First-principles data

Crystal; Symmetry; System; Method; Remark; Result; lab value
indium gallium aluminum nitride (InGaAlN3); I2_12_12_1; -; DFT-PBEsol; doubtful: a label or description may not fit the structure that was computed; ΔEf -0.68 eV atom⁻¹; -
lithium silver lead chloride (LiAgPb2Cl6); R3; -; DFT-r2SCAN; -; calculated bandgap energy 3.72 eV; -
C7H6ClNO4S; P-1; -0.5% strain applied along the [001] axis; r2SCAN+D3(BJ); -; σ (uniaxial, tension positive) -0.103 GPa; -
SnSi3C2Ge2; Cm; at 3 GPa; DFT-r2SCAN; -; cell volume per atom 15.6 Å^3/atom; -
MgHg2ZnTe4; R3m; -; SCAN0; -; calculated bandgap energy 1.59 eV; -
zirconium niobium carbide (Zr5NbC5); C2/m; +1.5% strain applied along the [001] axis; r2SCAN+D3(BJ)-ATM; -; cell volume per atom 13.9 Å^3/atom; -
rubidium zinc tin telluride (Rb2ZnSnTe4); I-42m; -; DFT (LDA); -; harmonic average of the effective mass of holes over crystal directions 0.691 m0; -
MnRh5Cu2; I4/mmm; -; DFT-PBEsol; -; "single-crystal elastic constant C13 183.8 GPa; single-crystal elastic constant C33 302.3 GPa; single-crystal elastic constant C44 157.4 GPa; highest spin magnetic moment among all atomic sites 2.377 μB; VRH Poisson's ratio 0.281; polycrystalline P-wave velocity 5.906 km s⁻¹"; -
Zr4NiPt3Ge4; Pm; -1.5% uniaxial strain along [010]; DFT-PBEsol; -; "DOS near EF (about ±0.4 eV) 0.316 states/eV per atom; E_strained − E_unstrained 2.279 meV per atom; σ (uniaxial, tension positive) -2.832 GPa"; -
CaNaSbCl6; P312; -; DFT-r2SCAN; -; "harmonic average of the effective mass of holes over crystal directions 1.513 m0; polycrystalline shear modulus in the Voigt-Reuss-Hill approximation 8.98 GPa; Young's modulus (Voigt–Reuss–Hill average) 23.60 GPa; single-crystal elastic constant C11 38.92 GPa; single-crystal elastic constant C12 20.48 GPa"; -
UAg2Si2; P4/nmm; -; DFT-r2SCAN; -; net magnetization 0.56 μ_B/atom; -
C8H20Cl4Se2Sn; P21/c; at 2 GPa; SG4; -; harmonic average of the effective mass of holes over crystal directions 2.498 m0; -
Ag2SbOF5; Imm2; -; AM05; -; me* 0.57 m0; -
Hf-Al compound Hf3Al; Pm-3n; -; SG4; -; "DOS near EF (about ±0.2 eV) 0.969 states/eV per atom; polycrystalline shear modulus in the Voigt-Reuss-Hill approximation 61.33 GPa; Young's modulus (Voigt–Reuss–Hill average) 156.2 GPa; single-crystal elastic constant C11 225.3 GPa; single-crystal elastic constant C12 59.97 GPa; single-crystal elastic constant C44 50.13 GPa"; -
Na2SeS; P63mc; +1.6% biaxial strain in the (10-10) plane; DFT (LDA); -; cell volume per atom 22.2 Å^3/atom; -
hafnium palladium antimonide (HfPdSb); P-62m; (0001) plane strained biaxially by +0.5%; PBEsol+DMFT; -; "largest persistent d-electron local moment in the paramagnet 0.023 μB; max. instantaneous d moment 0.707 μB; quasiparticle mass enhancement factor m*/mb 1.006"; -
ordered KTa0.75Nb0.25O3; Im-3m; -; DFT-r2SCAN; -; calculated bandgap energy 2.38 eV; -
SO2; Aea2; -; HSE06+D3; -; cell volume per atom 19.0 Å^3/atom; volume 18.45 Å³/atom (143 K, diffraction)
IrNi3SiGe; P-6m2; -; DFT-r2SCAN; -; cell volume per atom 12.2 Å^3/atom; -
Na3SbTe4; Cmmm; -; DFT-PBEsol; -; DOS near EF (about ±0.2 eV) 0.299 states/eV per atom; -
SrSnTi2O6; R3; on the lattice of SrSnHf2O6; DFT-PBEsol; -; incompressibility 31 GPa; -
Al2BN2As; P3m1; -; MACE-MPA-0 (machine-learned potential); -; cell volume per atom 12.5 Å^3/atom; -
hafnium titanium chromium nitride (Hf2Ti2Cr3N7); R3m; pressure: 3 GPa; DFT-PBEsol; -; cell volume per atom 9.4 Å^3/atom; -
ordered Sn1.25Si0.75Pb; P3m1; -; DFT-HSE06; -; calculated bandgap energy 0.00 eV; -
MgLa2FeS6; R-3; -; DFT-PBEsol; -; ΔEf -1.41 eV atom⁻¹; -
ordered ZrS0.2Se1.6Te0.2; P3m1; -; rev-vdW-DF2; -; calculated bandgap energy 0.00 eV; -
barium chromium oxide (BaCrO4); I4_1/a; pressure: 5 GPa; DFT-HSE06; -; me* 3.26 m0; -
potassium cadmium bismuth bromide (KCdBiBr6); P312; -; DFT-HSE06; -; calculated bandgap energy 4.36 eV; -
scandium zirconium arsenide (ScZr2As); Cmcm; -; WC; -; DOS near EF (about ±0.2 eV) 1.012 states/eV per atom; -
CIF3; Cmc2_1; (010) plane strained biaxially by -1.5%; SevenNet-0+D3(BJ) (machine-learned potential); -; "E_strained − E_unstrained 0.409 meV per atom; mean in-plane stress σ∥ (positive = tensile) -0.229 GPa"; -
Ge7Se6Te; C2/m; pressure: 1.5 GPa; DFT-r2SCAN; -; cell volume per atom 22.3 Å^3/atom; -
LuCu6O8; Fm-3m; -; SevenNet-l3i5 (machine-learned potential); -; ΔEf -1.10 eV atom⁻¹; -